Computed values

rhombohedral ZrWN2 (zirconium tungsten nitride) (R-3m, no. 166) by PBEsol -> volume 11 Å³ per atom
cubic MnSe (manganese selenide) (Fm-3m, no. 225) by r2SCAN -> magnetic moment 2.5 μB per atom
trigonal Rb2PtSi2 (rubidium platinum silicide) (P-3m1, no. 164) by PBE -> shear modulus (Hill average) 8.25 GPa, Young's modulus (Hill average) 21.88 GPa, elastic constant C11 17.48 GPa, elastic constant C12 11.04 GPa, elastic constant C13 1.65 GPa, elastic constant C33 192.8 GPa
Fe2Pt3Ni3 (P4mm) by PBEsol -> volume 13 Å³ per atom
WGeSi (Ibam), -2.4% uniaxial strain along [010] by r2SCAN -> lattice constant a 8.021 Å, lattice constant b 9.045 Å, lattice constant c 4.632 Å, density 11.25 g/cm³, mean distance to the nearest neighbour 2.576 Å, shortest distance from Si to its first shell of neighbours 2.576 Å
rhombohedral HfWCSn (R3m, no. 160) by PBEsol -> volume 16 Å³ per atom
tetragonal intermetallic RuCoAl2 (P4/mmm, no. 123), (001) in-plane biaxial strain of -2.4% by PBEsol (remark: without LO-TO splitting) -> highest zone-center phonon 388 cm⁻¹
trigonal Hf2VSe3Te3 (P3m1, no. 156) by rSCAN -> density of states within about 0.2 eV of the Fermi level 0.394 states/eV per atom, spin polarisation near the Fermi level 53.94 %, largest spin moment on one atom 1.580 μB
Ba2ZrTiO6 (P4mm), -1% uniaxial strain along [100] by PBE -> computed smallest direct gap 2.583 eV
hexagonal ordered In0.5Ga0.5S (P-6m2, no. 187), (0001) in-plane biaxial strain of +3% by r2SCAN+rVV10 -> volume 25 Å³ per atom
cubic Ga4PN3 (P-43m, no. 215) by PBEsol -> density 5.479 g/cm³, mean distance to the nearest neighbour 2.032 Å, lattice constant a 4.742 Å, mean distance from the N site to its 4 nearest neighbours 2.006 Å
rhombohedral NiZnNI (R3m, no. 160) by LDA -> density of states within about 0.2 eV of the Fermi level 0.539 states/eV per atom, mean Fermi velocity 2.642 10⁵ m/s, spin polarisation near the Fermi level -29.97 %, largest spin moment on one atom 0.994 μB
trigonal PtSeTe (P3m1, no. 156), uniaxial [1-100] strain of -1% by PBE+D3(BJ) -> volume 22 Å³ per atom
trigonal Sn2HgSeTe2 (P3m1, no. 156) by PET-OMat-S (machine-learned potential) -> lowest optical phonon at the zone centre (negative if imaginary) 35.34 cm⁻¹
Ti3SiO8 (R-3) by PBEsol -> formation energy -2.8 eV per atom
trigonal In4GaAlAs6 (indium gallium aluminum arsenide) (P3m1, no. 156) by PET-MAD-S 1.6 (machine-learned potential) -> formation energy -0.4 eV per atom
InAlSb2 (P3m1) by PET-OMAD-S+D3(BJ) (machine-learned potential) -> lowest optical phonon at the zone centre (negative if imaginary) 34.98 cm⁻¹
tetragonal SrPbRhO4 (strontium lead rhodium oxide) (I4mm, no. 107) by SCAN -> density of states within about 0.2 eV of the Fermi level 0.498 states/eV per atom
rocksalt InN (Fm-3m, no. 225) by PBEsol -> volume 12 Å³ per atom; vs experiment: InN (P63mc): volume 15.39 Å³/atom (diffraction)
CrFeNiZn (P4mm) by PBEsol -> lattice constant a 2.886 Å, lattice constant c 5.841 Å, density 7.915 g/cm³, mean distance to the nearest neighbour 2.476 Å
beta-InSe (P6_3/mmc, no. 194), P = 0.5 GPa by PBE+D4 -> computed band gap 0.4 eV; vs experiment: InSe (P63/mmc) at ambient pressure: band gap 1.28 eV
Ge2In2Te5 (P-3m1) by rev-vdW-DF2 -> formation energy -0.2 eV per atom
Zr2Ni12GaSn11 (P-6m2) by PBE -> largest spin moment on one atom 0.160 μB
tetragonal intermetallic Ca3Hg2 (P4/mbm, no. 127), (110) in-plane biaxial strain of +1.5% by LDA -> density of states within about 0.2 eV of the Fermi level 0.799 states/eV per atom
K2SeBr6 (Fm-3m) by HSE06@PBE -> computed band gap 2.3 eV
tetragonal BaMgHfZrO6 (I-4, no. 82) by LDA (remark: doubtful: it includes the strain energy of another functional's geometry) -> formation energy -3.5 eV per atom
tetragonal Cu2CN2 (I4/mmm, no. 139) by vdW-DF-cx -> hole mass (harmonic mean over directions) 0.806 m_e, elastic constant C11 84.09 GPa, elastic constant C12 133.3 GPa, elastic constant C13 108.5 GPa, elastic constant C33 226.2 GPa
KLaHfO4 (P4/nmm) by MACE-MPA-0 (machine-learned potential) -> bulk modulus 78 GPa
NiAs-type ScTe by PBEsol -> volume 25 Å³ per atom
orthorhombic ZrNb3Si4 (zirconium niobium silicide) (Pmm2, no. 25) by PET-OMat-S (machine-learned potential) -> formation energy -0.4 eV per atom
orthorhombic ZrVN (zirconium vanadium nitride) (Pmn2_1, no. 31) by PBE -> formation energy -1.0 eV per atom
β-NaS (P63/mmc) by PET-OMAD-S (machine-learned potential) -> formation energy -0.8 eV per atom; vs experiment: formation enthalpy -398 kJ/mol for Na2S2, or -1.03 eV/atom (powder, 298.15 K, experimental value quoted from the National Bureau of Standards tables)